DFT results

evGW0 predicts that Mg₂VN₃ (Cmc2₁) has a calculated energy band gap of 3.7 eV. QSGW predicts that MgHg₂Se₃ (Imm2) has a calculated energy band gap of 1.5 eV. HSE06 hybrid DFT predicts that RuVTe3 (P21/m) has a calculated energy band gap of 0.0 eV. r2SCAN meta-GGA gives Ta₆SnSb (Pm-3) a calculated energy band gap of 0.0 eV. HSE06 hybrid DFT gives Ga₃SiCN₃ (P3m1) a calculated energy band gap of 3.5 eV. HSE06 hybrid DFT predicts that Sn3Te4 (C2/m) has a calculated energy band gap of 0.0 eV. When BaIn2Sb4 (Pnma) is measured, the band gap is 0.1 eV (approximate). HSE06 hybrid DFT predicts that BaIn₂Sb₄ (Pnma) has a calculated energy band gap of 0.6 eV. HSE06 hybrid DFT gives Li2GeTe3 (C2/m) a calculated energy band gap of 0.0 eV. QSGW gives Au2GaAlSe4 (I-4) a calculated energy band gap of 1.2 eV. r2SCAN meta-GGA gives Pt₂HfSi (Pnma) a calculated energy band gap of 0.0 eV. r2SCAN meta-GGA predicts that KSbO2 (C2/c) has a calculated energy band gap of 2.3 eV. evGW0 gives GeNb2O6 (C2/c) a calculated energy band gap of 3.6 eV. r2SCAN meta-GGA predicts that Ac₂O₃ (actinium sesquioxide) (P-3m1) has a calculated energy band gap of 4.1 eV. HSE06 hybrid DFT predicts that Ba₂SnS₄ (P2₁/c) has a calculated energy band gap of 3.0 eV. HSE06 hybrid DFT gives Ba12Ru3WO28 (P-1) a calculated energy band gap of 0.6 eV. HSEsol gives Sr₃Ga₂O₆ (I4/mmm) a calculated energy band gap of 2.9 eV. r²SCAN0 gives Ba₂Hf₇O₁₆ (R-3) a calculated energy band gap of 6.8 eV. G0W0 with spin-orbit coupling predicts that TlSbCl4 (P21/c) has a calculated energy band gap of 5.0 eV. GW (G₀W₀@r²SCAN) predicts that ZnAlSbTe (R3m) (start: r²SCAN) has a calculated energy band gap of 2.2 eV. DD-RSH-CAM with spin-orbit coupling gives Na2CuTaSe4 (P-42m) a calculated energy band gap of 4.4 eV. an optimally tuned hybrid with spin-orbit coupling gives Bi₁₄MoO₂₄ (P1) a calculated energy band gap of 3.8 eV. an optimally tuned hybrid with spin-orbit coupling predicts that YSb₃S₆ (P2₁/m) has a calculated energy band gap of 1.5 eV. DD-r²SCANH with spin-orbit coupling gives Cs3LaF6 (P21/c) a calculated energy band gap of 10.9 eV. In experiments on ZnS0.2Se0.8 (P63mc), the band gap is 2.84 eV (nanostructure, UV-vis absorption edge). G0W0 with spin-orbit coupling gives Zn5Se4S (R3m) a calculated energy band gap of 2.7 eV.